Compound, Space group, System, Method, Result, measured
YCo2P2, I4/mmm, -0.8% biaxial strain in the (100) plane, AM05, net magnetization 0.25 μ_B/atom, -
Na3TaSe3S, "Cm, monoclinic", -, HSEsol, computed VBM–CBM gap 3.12 eV, -
Li2S, Pnma, -, BEEF-vdW, formation energy from the elements -1.37 eV/atom, Li2S (Fm-3m): formation enthalpy = -441.4 kJ/mol (298 K)
As2S2Se, "R3m, rhombohedral", -, LDA (VWN), computed Eg^dir 0.674 eV, -